{"formula": "monoclinic Ni3Pt4CoSi4", "sg": "Pm", "xc": "vdW-DF-C09", "remark": "doubtful: it includes the strain energy of another functional's geometry", "formation energy [eV/atom]": -0.61}
{"formula": "tetragonal TaHfGe", "sg": "P4/nmm", "xc": "M11-L", "density of states within about 0.2 eV of the Fermi energy [states/eV per atom]": 0.359}
{"formula": "rhombohedral AlLaP2O6", "sg": "R-3m", "xc": "GW (G0W0@HSE06)", "calculated direct gap Eg,dir [eV]": 5.227}
{"formula": "tetragonal Ni2PtAl5", "sg": "I4/mmm", "xc": "EAM (force field)", "elastic stiffness coefficient c44 [GPa]": 56.66, "Hill-averaged Poisson ratio": 0.332, "longitudinal wave speed cL in a polycrystal [km/s]": 5.140, "speed of sound (shear waves, polycrystal) [km/s]": 2.576, "elastic Debye temperature θD [K]": 351.7}
{"formula": "monoclinic Pt2Ni2CoRh", "sg": "Cm", "xc": "hybrid DFT (HSE06)", "remark": "doubtful: it includes the strain energy of another functional's geometry", "formation energy [eV/atom]": -0.20}
{"formula": "orthorhombic PtY2", "sg": "Pnma", "xc": "DFT (r2SCAN)", "density of states within about 0.4 eV of the Fermi energy [states/eV per atom]": 0.895}
{"formula": "tetragonal Ag6LaSi2", "sg": "P4/mmm", "xc": "DFT (PBEsol)", "formation energy [eV/atom]": -0.26}
{"formula": "ZrNb3Se8", "sg": "R-3m", "case": "+2.4% biaxial strain in the (0001) plane, other dimensions held", "xc": "MS-PBEl", "density of states within about 0.4 eV of the Fermi energy [states/eV per atom]": 0.559}
{"formula": "C16H12O2", "sg": "P21", "xc": "r²SCAN+D3(BJ)", "remark": "doubtful", "harmonic mean of the directional hole effective masses [m0]": 3.329}
{"formula": "rhombohedral technetium hexafluoride", "sg": "R-3", "xc": "rVV10", "density of states within about 0.2 eV of the Fermi energy [states/eV per atom]": 1.748}
{"formula": "L21 SnCuNi2", "case": "-1% biaxial strain in the (111) plane", "xc": "DFT (r2SCAN)", "volume per atom [Å³/atom]": 12.8, "measured": "unstrained SnCuNi2 (Fm-3m): volume = 13.05 Å³/atom (diffraction)"}
{"formula": "Sc2Si4O11", "sg": "P-1", "xc": "SevenNet-l3i5+D3(BJ) (machine-learned potential)", "Voigt–Reuss–Hill shear modulus [GPa]": 28.88, "Hill-averaged Young's modulus [GPa]": 75.02, "Hill-averaged Poisson ratio": 0.299}
{"formula": "C4H4N6S2", "sg": "C2/c", "case": "at 4 GPa", "xc": "r²SCAN+D3(BJ)", "volume per atom [Å³/atom]": 9.7, "measured": "C4H4N6S2 (C2/c) at ambient pressure: volume = 11.82 Å³/atom (293 K, diffraction)"}
{"formula": "tetragonal Al5Ni4Ru", "sg": "P4/mmm", "case": "+1.5% uniaxial strain along [001]", "xc": "SevenNet-l3i5 (machine-learned potential)", "volume per atom [Å³/atom]": 12.5}
{"formula": "trigonal ordered Ti1.5Zr0.5BiP", "sg": "P3m1", "xc": "DFT (PBEsol)", "formation energy [eV/atom]": -0.90}
{"formula": "cubic AlV7N2", "sg": "Fm-3m", "xc": "hybrid DFT (HSE06)", "lowest q = 0 optical phonon frequency ν_opt (minus sign if imaginary) [cm-1]": 48.87}
{"formula": "monoclinic Co4Pd4Fe", "sg": "C2/m", "xc": "PET-OMat-S (machine-learned potential)", "remark": "without LO-TO splitting", "top zone-centre optical mode [cm-1]": 236}
{"formula": "trigonal Hg3Zn3S4Te2", "sg": "P3m1", "xc": "DFT (PBEsol)", "formation energy [eV/atom]": -0.32}
{"formula": "Ti3Ta5", "sg": "P4/mmm", "xc": "DFT (r2SCAN)", "reflectivity at 589 nm [%]": 43.34, "589 nm refractive index": 1.901, "193 nm refractive index": 1.074, "k at 193 nm": 2.712}
{"formula": "MgCuO2", "sg": "I4mm", "xc": "r²SCAN+D3(BJ)", "remark": "doubtful", "volume per atom [Å³/atom]": 12.8}
{"formula": "1T-NbS2", "sg": "P-3m1", "case": "+1% uniaxial strain along [11-20]", "xc": "r²SCAN+D3(BJ)", "average strain perpendicular to the loading direction [%]": -0.198}
{"formula": "tetragonal NiLaSi", "sg": "I41md", "xc": "hybrid DFT (HSE06)", "volume per atom [Å³/atom]": 20.3}
{"formula": "cubic OsTa3", "sg": "Pm-3n", "case": "-1.5% uniaxial strain along [110]", "xc": "MACE-MPA-0 (machine-learned potential)", "strain energy per atom [meV per atom]": 2.565, "uniaxial stress (+ tensile, − compressive) [GPa]": -3.258}
{"formula": "monoclinic BiNiNb2", "sg": "P21/m", "xc": "DFT-LDA", "density of states within about 0.2 eV of the Fermi energy [states/eV per atom]": 0.869}
{"formula": "cubic NbSrO3", "case": "-1% biaxial strain in the (001) plane", "xc": "DFT (PBEsol)", "volume per atom [Å³/atom]": 12.8, "measured": "unstrained NbSrO3 (Pnma): volume = 13.07 Å³/atom (diffraction)"}
{"formula": "PtAg3Cu4", "sg": "Pmm2", "case": "+1.5% biaxial strain in the (100) plane, other dimensions held", "xc": "DFT (PBEsol)", "density of states within about 0.2 eV of the Fermi energy [states/eV per atom]": 0.250, "strain energy per atom [meV per atom]": 5.640, "average in-plane normal stress (+ tensile, − compressive) [GPa]": 4.518}
{"formula": "monoclinic NpNa5O6", "sg": "C2/m", "xc": "hybrid DFT (HSE06)", "calculated energy gap [eV]": 3.28}
{"formula": "Ni5Pd", "sg": "P4/mmm", "xc": "DFT-LDA", "volume per atom [Å³/atom]": 10.8}
{"formula": "monoclinic AgBaN", "sg": "C2/c", "case": "+2.4% uniaxial strain along [010]", "xc": "PET-MAD-S 1.6 (machine-learned potential)", "volume per atom [Å³/atom]": 22.8}
{"formula": "AlInBi4Se8", "sg": "P2/m", "case": "-2% uniaxial strain along [100]", "xc": "DFT (r2SCAN)", "length of lattice vector a [Å]": 7.422, "unit-cell edge length b [Å]": 3.862, "length of lattice vector c [Å]": 13.45, "ρ [g/cc]": 6.936, "nearest-neighbor distance averaged over all atoms [Å]": 2.707, "shortest center-to-vertex distance in the In coordination polyhedron [Å]": 2.732}
{"formula": "D019 InNi3", "xc": "DFT-LDA", "magnetization M [μB per atom]": 0.09}
{"formula": "monoclinic C4Cl6Ge2O4Ru", "sg": "P21/c", "xc": "HSE06+D3", "volume per atom [Å³/atom]": 23.0, "measured": "volume = 22.58 Å³/atom (diffraction)"}